Q: What does PBEsol+SOC give for Cu2FeAlO4 in P-3m1?
A: The DOS near E_F (about ±0.2 eV) is 0.454 states/eV per atom, the maximum local spin moment is 1.017 μ_B and the magnitude of the largest atomic orbital magnetic moment is 0.139 μ_B.

Task: estimate the vdW-DF2 result for Ag₅FCl₄ in I4/mmm ((001) plane strained biaxially by -1.2%).
Answer: computed band gap E_g 0.50 eV

Q: What does PET-OMat-S (machine-learned potential) give for Pt₄HgCu₅ in P4/mmm?
A: The C44 is 58.26 GPa, the VRH Poisson's ratio is 0.365, the polycrystalline longitudinal elastic wave velocity v_l is 3.813 km s⁻¹, the polycrystalline shear wave velocity is 1.756 km s⁻¹ and the Debye temperature from elastic constants is 242.4 K.

Q: What does PBEsol give for FePt₃ in Cmcm (lattice fixed to that of FeIr₃)?
A: The average nearest-neighbor distance is 2.630 Å and the mean bond length between the Pt site and its 12 nearest neighbours is 2.667 Å.

Task: estimate the MS2 result for MoB₃ in R3̄m (remark: doubtful: it includes the strain energy of another functional's geometry).
Answer: heat of formation -0.22 eV per atom

Q: What does HSEsol give for Co₄PtNi in P6̄m2?
A: The computed band gap E_g is 0.00 eV.

Q: What does v2-sregTM give for HoSH in P6̄m2?
A: The magnetic moment is 1.31 μB/atom.

Task: estimate the HSE06@PBE result for IrF₃ in R3̄c.
Answer: computed minimum vertical band gap 3.104 eV

Q: What does PBEsol give for Ba2Al3FeO8 in P3 (remark: doubtful)?
A: The hole conductivity effective mass (directional harmonic mean) is 2.580 m0.

Task: estimate the GW (G0W0@PBEsol) result for HfSeTe in I212121.
Answer: computed band gap E_g 2.37 eV

Task: estimate the SG4 result for RhRu₆ in R3̄m.
Answer: V/N 13.4 Å³/atom

Task: estimate the PBEsol+D3 result for chalcopyrite AgAlS₂ in I4̄2d ((100) plane strained biaxially by +2%).
Answer: V/N 20.7 Å³/atom
When unstrained AgAlS2 (I-42d) is measured, the volume is 20.80 Å³/atom (diffraction).

Task: estimate the PBEsol result for ZnInGaSe₃Te in P1 (P1 configuration, 67% heteroatomic pairs).
Answer: computed band gap E_g 0.95 eV

Task: estimate the PBEsol result for In₂Al₆N₅As₃ in P3m1.
Answer: heat of formation -0.58 eV per atom

Q: What does r²SCAN+rVV10 give for Kr in Im-3m (at 2 GPa)?
A: The V/N is 35.4 Å³/atom.

Q: What does PET-OMAD-S (machine-learned potential) give for Ag2C3S3 in P-1?
A: The lowest zone-center optical phonon frequency (negative if imaginary) is 32.86 cm⁻¹.